With r2SCAN+rVV10, we obtain for BiTa$_{7}$P (Amm2) a heat of formation of 0.0 eV per atom. With r2SCAN+rVV10, we obtain for WIrSe$_{5}$ (P$\bar{3}$m1) a heat of formation of -0.1 eV per atom. With r2SCAN+U, we obtain for nickel monoxide (P6$_{3}$/mmc) a heat of formation of -1.2 eV per atom. Measurements on NiO (Fm-3m) find a formation enthalpy of -239.7 kJ/mol (298 K, Kubaschewski thermochemical tables). With DFT-HSE06, we obtain for KTiS2 (R-3m) a heat of formation of -1.6 eV per atom.